Simulation summary

| Crystal | Symmetry | System | experimental value | Method | Remark | Result |
|---|---|---|---|---|---|---|
| HfTiC2 | P4/mmm | - | - | PET-MAD-S 1.6 (machine-learned potential) | - | bulk elastic modulus 222 GPa |
| tetragonal Bi4Ti3O12 | - | started as I4/mmm | Bi4Ti3O12 (Fmmm): volume = 12.97 Å³/atom (diffraction) | SevenNet-l3i5 (machine-learned potential) | - | V/N 13 A^3/atom |
| FePd | Pm-3m | at 1.5 GPa | - | GGA-PBEsol | not the ground state | cell length a 2.992 Å; crystallographic density Dx 10.06 g/cm^3; mean nearest-neighbor separation 2.591 Å; minimum Pd–neighbor distance d_min 2.591 Å |
| AgZn | P4/mmm | - | - | DFT-LDA | doubtful: the k-mesh, or the interpolation on it, may be too coarse | average Fermi velocity 15.27 10⁵ m/s; ΔE relative to the CsCl-type structure -1.04 meV/atom |
| SnSiO4 | P2_1 | - | - | SevenNet-0 (machine-learned potential) | without LO-TO splitting | highest optical phonon frequency at Γ 1073 1/cm |
| Y2InGaO6 | P-6m2 | +3% biaxial strain in the (0001) plane | - | AM05 | - | calculated energy band gap 2.3 eV |
| wurtzite ZnTe | P63mc | -0.5% biaxial strain in the (0001) plane | unstrained ZnTe (F-43m): electronic permittivity = 7.3 (optical dielectric constant) | GGA-PBE | doubtful | ⟨ε∞⟩ 8.735 |
| YSc2In3N6 | Cm | - | - | r2SCAN meta-GGA | doubtful: it includes the strain energy of another functional's geometry | enthalpy of formation -1.0 eV atom⁻¹ |
| WMoS4 | Pm | +2.25% biaxial strain in the (001) plane, other dimensions held | unstrained Mo0.5W0.5S2 (alloy, P63/mmc): smallest direct gap = 1.86 eV (300 K, A exciton transition energy, exciton binding not added) | GW (G0W0@PBEsol) | - | calculated smallest direct gap 2.007 eV |
| rock-salt SiC | - | - | SiC (β, F-43m): formation enthalpy = -66.88 kJ/mol, or -0.3466 eV/atom (298 K) | LAK | doubtful: it includes the strain energy of another functional's geometry | enthalpy of formation 0.6 eV atom⁻¹ |
| Ni2Cu2In3Sn | Pmm2 | on the lattice of Au2Cu2In3Sn | - | r2SCAN meta-GGA | - | electronic DOS in a window of about ±0.2 eV centered on the Fermi energy 0.530 states/eV per atom |
| ScGa3N4 | P-6m2 | at 1.5 GPa | - | GGA-PBE | - | V/N 12 A^3/atom |
| Hg2ZnS3 | I-4m2 | - | - | Stillinger-Weber (force field) | - | lowest ω_opt(Γ) (< 0 if imaginary) 57.13 1/cm |
| MoReS4 | - | sheet, -1.6% biaxial strain in its plane | - | r2SCAN meta-GGA | - | work function Φ 4.6 eV |
| KGaF4 | I-4m2 | - | - | PET-MAD-S 1.6+D3(BJ) (machine-learned potential) | without LO-TO splitting | highest optical phonon frequency at Γ 629 1/cm |
| tetradymite-type Sb2SeTe2 | - | +3% uniaxial strain along [11-20] | unstrained Sb2SeTe2 (R-3m): volume = 30.32 Å³/atom (302 K, diffraction) | PBE+D3(BJ) | - | V/N 30 A^3/atom |
| PbTiO3 | R3m | on the lattice of BaTiO3 | - | GW (G0W0@PBE) | doubtful: the step to a band edge, which was taken from another method's bands, may not hold here | calculated smallest direct gap 3.981 eV |
| Ti3Ta5C4 | P3m1 | -0.5% uniaxial strain along [0001] | - | GGA-PBE | - | calculated energy band gap 0.0 eV |
| ZrSnS4 | - | sheet | - | rev-vdW-DF2 | - | CBM depth below vacuum 6.6 eV |
| MnCoS2 | R-3m | +2% uniaxial strain along [0001] | - | CHGNet 0.3.0 (machine-learned potential) | - | V/N 14 A^3/atom |
| ScLaBiFeO6 | R3 | - | - | GGA-PBEsol | doubtful | me* 2.79 m_0 |
| FeBr2 | - | sheet, +2% biaxial strain in its plane | - | HSE06 hybrid DFT | - | magnetization M 1.3 μB/atom |
| ZrAl2Sn | Pmm2 | +1% uniaxial strain along [100] | - | PET-OMat-S (machine-learned potential) | - | V/N 21 A^3/atom |
| trirutile ZnTa2O6 | - | - | ZnTa2O6 (Pbcn): volume = 11.32 Å³/atom (diffraction) | SevenNet-l3i5 (machine-learned potential) | - | V/N 12 A^3/atom |
| tetragonal LiInO2 | - | +3% biaxial strain in the (001) plane | - | r2SCAN+rVV10 | - | me* 0.32 m_0 |
| ScTaO4 | C2/c | - | - | GGA-PBEsol | - | crystallographic density Dx 7.353 g/cm^3; mean nearest-neighbor separation 1.945 Å; cell length a 6.741 Å; lattice parameter b 10.55 Å; unit-cell edge length c 4.926 Å; conventional unit cell angle β 131.6 deg |
| LuAg2 | I4/mmm | - | - | WC | - | electronic DOS in a window of about ±0.2 eV centered on the Fermi energy 0.374 states/eV per atom; average Fermi velocity 6.415 10⁵ m/s |
| Cd2TiSnO6 | R3 | -1% biaxial strain in the (0001) plane | - | GGA-PBEsol | - | calculated smallest direct gap 2.356 eV |
| Al4B4N4As3P | P-6m2 | +4.5% biaxial strain in the (0001) plane, other dimensions held | - | PBE+D3(BJ) | - | energy relative to the unstrained structure 92.61 meV/atom; average of the two in-plane principal stresses (tension taken as positive) 20.07 GPa |
| ZrCrN2 | P4/mmm | +2.25% biaxial strain in the (001) plane | - | GGA-PBE | - | V/N 11 A^3/atom |
| Hf2Si2SeS | P4mm | - | - | HSE06 hybrid DFT | - | calculated energy band gap 0.0 eV |
| LiAgH2O2 | Pma2 | - | - | GGA-PBE | doubtful | directionally averaged hole effective mass (harmonic mean) 1.477 m_0 |